Simulation summary

GGA-PBEsol gives delafossite CuAlO2 (R-3m, no. 166) (uniaxial strain ∥ [0001]: -1%) (remark: doubtful) a hole mass (harmonic mean over directions) of 2.462 m_e. When unstrained CuAlO2 (delafossite 3R, R-3m) is measured, the hole mass is 0.9 m_e (single crystal, in the basal plane, 300 K, ARPES).

GGA-PBEsol gives Cd6S2Se3Te (Pm) a hole mass (harmonic mean over directions) of 0.165 m_e.